Computed values

SevenNet-l3i5 (machine-learned potential) run on Sr4CaCdP2Bi2 [P4/mmm] finished: Voigt–Reuss–Hill shear modulus = 20.69 GPa, Young's modulus (Voigt–Reuss–Hill average) = 53.55 GPa, single-crystal elastic constant C11 = 84.67 GPa, single-crystal elastic constant C12 = 21.32 GPa, single-crystal elastic constant C13 = 22.30 GPa, single-crystal elastic constant C33 = 88.72 GPa
GGA-PBEsol run on intermetallic GdNi3PdIn [R3m] (remark: doubtful: the cell and its end members may not have kept one structure) finished: enthalpy of mixing ΔH_mix from the F-43m end members GdNi4In and GdPd4In = 5.962 meV per atom
r²SCAN+rVV10 run on TiSn2Pt2Se10 (titanium tin platinum selenide) [P3m1], Sb(Pt) center (site 1 of 2), substitution level 1/6 (remark: doubtful) finished: total magnetic moment per cell = 0.440 μ_B, largest local spin magnetic moment μ_spin = 0.043 μ_B
HSE06 hybrid DFT run on Y2HfN3 (yttrium hafnium nitride) [I4/mmm], (110) surface, 9.5 Å thick (remark: doubtful) finished: work function Φ = 1.52 eV
PET-OMat-S (machine-learned potential) run on IrNi6Cu5 [Immm] finished: atomic volume = 11.5 Å^3/atom
r2SCAN meta-GGA run on intermetallic CaPd4Sn2 [I4/mcm] finished: E_f = -0.68 eV atom⁻¹
r²SCAN+SOC run on ScZrP2 (scandium zirconium phosphide) [P4/mmm], Sb(P) center (next to 2 Sc and 4 Zr), substitution level 1/16 finished: density of states within about 0.4 eV of the Fermi energy = 0.324 states/eV per atom
GGA-PBEsol run on Cs2TlVSe4 (cesium thallium vanadium selenide) [I-42m] finished: atomic volume = 34.0 Å^3/atom
r2SCAN meta-GGA run on CdSe (cadmium selenide) [P42/mnm], (001) surface, 10.8 Å thick finished: EA = 4.21 eV [experiment: CdSe (P63mc): electron affinity 4.95 eV (approximate value)]
PET-OMat-S (machine-learned potential) run on wolframite-type MgWO4 finished: atomic volume = 11.5 Å^3/atom [experiment: volume 11.00 Å³/atom (diffraction)]
HSE06 hybrid DFT run on SrZnO2 (strontium zinc oxide) [P3121], (10-10) surface, 6.5 Å thick finished: calculated Eg (direct) = 3.404 eV [experiment: SrZnO2 (Pnma): band gap 3.95 eV (nanostructure, optical absorption edge)]
vdW-DF-C09 run on Sr2CuS3 (strontium copper sulfide) [Immm] finished: density of states within about 0.4 eV of the Fermi energy = 0.151 states/eV per atom
optB88-vdW run on Au4In3Sn2Sb [P3m1], neutral In vacancy (site 1 of 3), 30-atom cell finished: density of states within about 0.4 eV of the Fermi energy = 0.404 states/eV per atom
HSE12s run on Cu3AsS4 [I-42m] finished: density of states within about 0.4 eV of the Fermi energy = 0.000 states/eV per atom
r2SCAN meta-GGA run on intermetallic LaIrAl, (010) slab, thickness ≈ 8 Å, indices referred to the ordered cell, Ga substituted for the outermost Al finished: density of states within about 0.2 eV of the Fermi energy = 0.682 states/eV per atom
HSE06 hybrid DFT run on (110)-oriented Hf3Zr2CN4 surface [I4mm], 9.1 Å thick finished: density of states within about 0.2 eV of the Fermi energy = 0.228 states/eV per atom
GGA-PBEsol run on (101)-oriented intermetallic Ti5RhPd4 surface [P4/mmm], 8.4 Å thick finished: γ_surf = 2.37 J/m²
DFT-LDA run on IrPd3Ni4Si8 [Cm], neutral Pd vacancy (next to 2 Ni, 2 Pd and 6 Si), 32-atom cell finished: density of states within about 0.4 eV of the Fermi energy = 0.305 states/eV per atom
N12 run on ThPtIn [P-62m], (10-10) surface, 19.5 Å film finished: density of states within about 0.2 eV of the Fermi energy = 0.650 states/eV per atom
r2SCAN meta-GGA run on intermetallic Be12Pd [I4/mmm], Cd(Pd) center, substitution level 1/4 finished: density of states within about 0.4 eV of the Fermi energy = 0.194 states/eV per atom
PBEsol+DMFT run on intermetallic TiWAg3Al3 [Pmmm] finished: largest paramagnetic-state d-shell local moment at long times = 0.307 μ_B, largest equal-time local magnetic moment of any d shell = 1.710 μ_B, quasiparticle mass enhancement 1/Z = 1.114
HISS run on Pd3Te2 (palladium telluride) [R32], (0001) surface, 5.3 Å thick (remark: doubtful: it includes the strain energy of another functional's geometry) finished: γ_surf = 0.93 J/m²
MS0 run on ScIn2AlN4 (scandium indium aluminum nitride) [I-4], (100) surface, 12.0 Å thick finished: valence band maximum below the vacuum level = 5.21 eV
r2SCAN meta-GGA run on BSe, v(B)[0] center in a sheet, 36-atom simulation cell (remark: doubtful) finished: work function Φ = 5.31 eV
HISS run on Pu3Si2 (plutonium silicide) [P4/mbm] finished: density of states within about 0.4 eV of the Fermi energy = 0.635 states/eV per atom, spin polarization near the Fermi level = 52.25 %, largest local spin magnetic moment μ_spin = 5.188 μ_B
HSE06 hybrid DFT run on RhPd4 [R-3m], (10-11) surface, 7.1 Å film finished: work function Φ = 4.92 eV
r2SCAN meta-GGA run on In3Ga4AlN8 (indium gallium aluminum nitride) [P3m1], v(Ga)[0] center (site 4 of 4), 48-atom simulation cell finished: calculated E_gap (HOMO-LUMO) = 0.000 eV
r2SCAN meta-GGA run on PdGaO2 (palladium gallium oxide) [R-3m], (11-20) surface, 13.2 Å thick finished: γ_surf = 1.40 J/m²
SevenNet-0 (machine-learned potential) run on intermetallic ZrPd5Zn4 [P4/mmm] (remark: doubtful: it relaxed to a cell whose proportions differ from the given one's by over 8%) finished: single-crystal elastic constant C11 = 119.5 GPa, single-crystal elastic constant C12 = 127.4 GPa, single-crystal elastic constant C13 = 123.0 GPa, single-crystal elastic constant C33 = 152.6 GPa, single-crystal elastic constant C44 = 33.66 GPa
AM05 run on (11-20)-oriented HfZr3Sb2P2 surface [P3m1], 3.8 Å thick finished: density of states within about 0.2 eV of the Fermi energy = 0.516 states/eV per atom
PBEsol+DMFT run on GdVO4 (gadolinium vanadium oxide), (100) slab, thickness ~7 Å, S replacing the outermost O atoms finished: largest paramagnetic-state d-shell local moment at long times = 0.000 μ_B, largest equal-time local magnetic moment of any d shell = 1.542 μ_B
AM05 run on β-Ta2N, W(Ta) center, substitution level 1/18 (remark: doubtful: it includes the strain energy of another functional's geometry) finished: substitution energy = 1.30 eV